Calculated properties

Calculations on YSbO4 (P-1) with DFT-HSE06 yield a computed E_gap of 4.35 eV.

Calculations on Ti3O4 (Cmc21) with r²SCAN+U yield a volume of 10.3 A^3/atom.

With DFT-r2SCAN, we obtain for a (100)-oriented Ta2Ca3O8 surface (I41/a) a surface energy γ of 0.92 J/m2.

Calculations on InZn2AgTe4 (I-42m) (temperature: 900, bands: hse06, carriers: electrons, doping: 19) with strained cells' stresses (r²SCAN+rVV10) yield a longitudinal (P-wave) modulus fed into AMSET of 72 GPa.

Calculations on GaInF6 (Pbcn) with DFT-r2SCAN yield a total magnetic moment per atom of 0.00 μ_B/atom.

Calculations on La4As3 (I4/mmm) with DFT-r2SCAN yield an ω_ln of 9.6 meV, a λ_L (clean limit, r2SCAN) of 95 nm, a ξ_clean (r²SCAN) of 510 nm, a Fermi-surface variation of the superconducting energy gap Δ calculated with r2SCAN of 196 % and a r2SCAN-calculated λ × mean-squared phonon energy of 59 meV².

Calculations on WAl6O12 (P1) with DFT-r2SCAN yield a largest principal value of the r2SCAN BTE lattice thermal conductivity tensor at 300 K of 9.91 W/mK.

With DFT-r2SCAN, we obtain for MgTiRuSn (F-43m) a computed E_g^dir of 1.05 eV.

Calculations on Hf5MoAl2 (R-3m) with DFT-r2SCAN yield a volume of 19.5 A^3/atom.

With DFT-r2SCAN, we obtain for ThOs2 (Fd-3m) a Fermi speed of 2.47 10⁵ m/s.

Calculations on a (10-11)-oriented InHg surface (R-3m) with r²SCAN+rVV10 yield a surface energy γ of 0.64 J/m2.

Calculations on a (100)-oriented SnMgAsP surface (I212121) with r²SCAN+rVV10 yield a surface energy γ of 0.90 J/m2.

Calculations on HfSi3 (Cmcm) with DFT-r2SCAN yield a K_0 of 129 GPa.

Calculations on a (010)-oriented Ga4CdAs2Se4 surface (C222) with r²SCAN+rVV10 (remark: may be polar) yield a surface energy γ of 0.86 J/m2.

With DFT-r2SCAN, we obtain for TaZrLaSrO4N2 (P21) a ΔE_f of -2.88 eV atom⁻¹.

Calculations on VTa3Sr4O12 (P4/mnc) (wavelength: 555, thickness: 200) with DFT-r2SCAN yield a lowest plasma energy E_p over electric-field directions of 2.06 eV, a plasma frequency anisotropy ω_p,mid/ω_p,max along the principal axes of 0.88, a photon-energy span of the optically clear window above the lowest-lying plasmon mode of 0.21 eV, a reflectance R at λ = 555 nm of 6 %, a localized surface plasmon resonance quality factor −ε_1/ε_2 at 555 nm of 0.00 and a CIELAB L* of 35.

With r²SCAN+rVV10, we obtain for lithium titanyl phosphate (LiTiO(PO4)) (Pnma) a modulus of elasticity in shear of 69 GPa and an E-modulus of 173 GPa.

With DFT-HSE06, we obtain for GaCdTlCs2Te4 (P212121) a total magnetic moment per atom of 0.00 μ_B/atom.

Calculations on TiTaO4 (I41md) (double counting: following, bands: r2scan, kelvin: 600, wavelength: 633) with r²SCAN+DMFT at 600 K with no U on the anions, paramagnetic, at long wavelengths yield a DMFT refractive index n in the long-wavelength limit of 2.41.

With Boltzmann equation in PET-MAD, on a structure that the potential relaxed and DFT didn't, we obtain for HgCaO2 (R-3m) (temperature: 300, grain: 20) an average phonon thermal conductivity at 300 K from Boltzmann transport with an ML potential of 13.56 W/mK, a κ_ph at 300 K along the most thermally conductive direction, from the BTE using a machine learning potential (MLP) of 16.57 W/mK, a lowest directional lattice thermal conductivity at 300 K from the Boltzmann transport equation with a machine-learning interatomic potential of 12.05 W/mK, a κ_ph anisotropy ratio (max/min, 300 K, MLFF + BTE) of 1.37, a directionally averaged lattice thermal conductivity κ_L of the isotopically pure crystal at 300 K from the phonon BTE with an ML potential of 13.77 W/mK and an average fractional linewidth Γ/ω at T = 300 K from the phonon BTE with an ML potential of 2.26 %.

With r²SCAN+rVV10, we obtain for CuZr5ScTe2 (Amm2) a K_0 of 112 GPa.

With DD-RSH-CAM with spin-orbit coupling, we obtain for AlRhO3 (R3m) a computed E_gap of 4.94 eV.

Calculations on K2CdSnTe2Se2 (Fmm2) with DFT-HSE06 yield a computed E_g^dir of 2.29 eV, a computed energy gap including spin-orbit interaction of 1.99 eV, a crystal density of 4.57 g/cc and an energy above the convex hull of competing phases of 13 meV per atom.

Calculations on lithium nickel oxide (LiNiO2) (I41/amd) with r²SCAN+U, harmonic yield a minimum Γ-point optical phonon frequency using r2SCAN with a Hubbard U correction (imaginary modes negative) of 181 cm⁻¹, a highest Γ-point phonon frequency without LO-TO splitting (r2SCAN+U) of 567 cm⁻¹, a r2SCAN+U frequency of the lowest cell-doubling zone-boundary phonon (imaginary modes listed as negative) of -240 cm⁻¹, a frequency of the most unstable phonon mode from r²SCAN+U (negative, or 0 if all modes are stable) of -240 cm⁻¹ and a phonon ω_max (r2SCAN+U) of 575 cm⁻¹. When LiNiO2 (R-3m) is measured, the highest zone-centre phonon is 545 cm⁻¹ (powder, Raman scattering).